First-principles data

[WC] SnNi3N (No. 221): near-Fermi-level density of states (DOS, window half-width ≈ 0.4 eV) = 0.647 states/eV per atom
[GGA-PBEsol] Lu2SSeH2 (P-3m1): harmonic mean of the directional hole effective masses = 0.181 m_e, G_H = 79.89 GPa, modulus of elasticity (Hill average) = 188.7 GPa, stiffness matrix element C11 = 206.0 GPa, stiffness matrix element C12 = 52.30 GPa
[optB88-vdW] Hg4CsP2As (No. 123): computed band gap = 0.00 eV
[HSE06 hybrid DFT] AlInPt2Zn4 (No. 187): formation energy per atom = -0.50 eV atom⁻¹
[PET-OMat-S (machine-learned potential)] MoSrSe4 (No. 88): frequency of the lowest Γ-point optical mode (negative values denote imaginary frequencies) = 16.56 1/cm
[vdW-DF3-opt1] AlCo3ZrY (No. 160): computed band gap = 0.00 eV
[HSE06 hybrid DFT] MgCd4O5 (I4/m), +1% biaxial strain in the (100) plane (remark: without LO-TO splitting): highest Γ-point phonon frequency = 449 1/cm
[r2SCAN meta-GGA] Hg2Cd2BeSe5 (No. 119) (remark: without LO-TO splitting): highest Γ-point phonon frequency = 453 1/cm
[HSE06+D3(BJ)] Mo2ReSSe5 (Cm): computed band gap = 0.00 eV
[BLYP] NbAs (niobium monoarsenide) (No. 109): V/N = 18.8 Å³ per atom; vs experiment: volume 17.39 Å³/atom (diffraction)
[WC] Al2PtCo2La (No. 66) (remark: doubtful: it includes the strain energy of another functional's geometry): mixing energy relative to LaPt3Al2 and LaCo3Al2 in the P6/mmm structure = -27.52 meV per atom
[r2SCAN meta-GGA] WMoGe2Si2 (No. 12): formation energy per atom = -0.16 eV atom⁻¹
[GGA-PBEsol] Cs2GeCl5Br (No. 107): bulk modulus K = 11 GPa
[GFN1-xTB (tight binding)] GaIn5P5As (No. 156), +1% isotropic strain within the (11-20) plane: V/N = 26.2 Å³ per atom
[optB88-vdW] Ag2HgGeSe4 (I-42m), on the lattice of K2HgGeSe4: near-Fermi-level density of states (DOS, window half-width ≈ 0.2 eV) = 0.380 states/eV per atom
[HSE06 hybrid DFT] hcp Au (P63/mmc), -1% uniaxial strain along [11-20]: computed band gap = 0.00 eV; vs experiment: unstrained Au (Fm-3m): band gap 0 eV (a metal, no gap)
[SCAN0] BiLuO3 (No. 148), lattice parameters set to LaBiO3 values: computed band gap = 5.05 eV
[HSE06 hybrid DFT] chalcopyrite magnesium silicon nitride, +1.5% uniaxial strain parallel to [110]: computed minimum direct band gap = 4.983 eV; vs experiment: MgSiN2 (Pna21): smallest direct gap 6.35 eV (film, optical transmittance)
[HSE06 hybrid DFT] WAg2Ni (Pmmm): near-Fermi-level density of states (DOS, window half-width ≈ 0.2 eV) = 0.567 states/eV per atom, average electron speed at the Fermi level = 4.066 10⁵ m/s
[GFN1-xTB (tight binding)] Al2Ga2As3Sb (No. 35), +3% uniaxial strain parallel to [010]: V/N = 24.1 Å³ per atom
[DFT-LDA] In6Au2CuPd3 (No. 148): near-Fermi-level density of states (DOS, window half-width ≈ 0.4 eV) = 0.418 states/eV per atom
[SG4] Rh2MoTi3 (No. 123): near-Fermi-level density of states (DOS, window half-width ≈ 0.2 eV) = 0.693 states/eV per atom
[r2SCAN meta-GGA] InGa3Al2P6 (Pmm2): computed minimum direct band gap = 1.701 eV
[GGA-PBEsol] Zn2Ru2CaB (No. 123): stiffness matrix element C33 = 177.7 GPa, stiffness matrix element C44 = 33.01 GPa, Drude plasma energy ħω_p averaged over directions = 3.298 eV, ab-plane unscreened plasma frequency = 3.131 eV, intraband plasma frequency ω_p (E ∥ c) = 3.608 eV, (ρλ)_avg over directions = 15.20 10⁻¹⁶ Ω m²
[DFT-LDA] Ti2TaB6 (P6/mmm): near-Fermi-level density of states (DOS, window half-width ≈ 0.2 eV) = 0.211 states/eV per atom
[HSE06 hybrid DFT] Al2Pd4YLa (No. 187) (remark: doubtful: it includes the strain energy of another functional's geometry): formation energy per atom = -1.06 eV atom⁻¹
[MACE-MPA-0 (machine-learned potential)] Ni4GeSi (No. 123) (remark: doubtful: it relaxed to a cell whose proportions differ from the given one's by over 8%): formation energy per atom = -0.29 eV atom⁻¹
[HSE06 hybrid DFT] Au4Ca4As3P (No. 42): V/N = 22.5 Å³ per atom
[DFT-LDA] HgBe3S3Se (No. 160): formation energy per atom = -0.76 eV atom⁻¹
[PET-OMat-S (machine-learned potential)] Ga2CuTi (No. 12): frequency of the highest optical mode at Γ in the computed cell = 288.1 1/cm
[HSE03+SOC] CoIrRuNb (No. 47), -1.6% isotropic strain within the (001) plane: computed band gap = 0.00 eV
[GGA-PBEsol] 2H-ScCuO2 (P63/mmc), -3% uniaxial strain along [1-100], other dimensions held: computed band gap = 2.20 eV; vs experiment: unstrained ScCuO2 (phase not stated): band gap 3.5 eV